Computed values

| Compound | Symmetry | System | Functional | Remark | Mean atomic volume [Å³/atom] | experiment |
|---|---|---|---|---|---|---|
| Co3Ga2Sn2 | Cm | - | DFT-PBE | - | 16.4 | - |
| PbSiN2 | P3m1 | -1% biaxial strain in the (0001) plane | MACE-MPA-0+D3(BJ) (machine-learned potential) | - | 15.7 | - |
| Sr2InNbO6 | P4/mmm | - | DFT-r2SCAN | - | 13.8 | Sr2InNbO6 (P21/c): volume = 13.36 Å³/atom (diffraction) |
| CrFeHgZn | P4mm | at 6 GPa | SevenNet-0 (machine-learned potential) | not the ground state | 14.1 | - |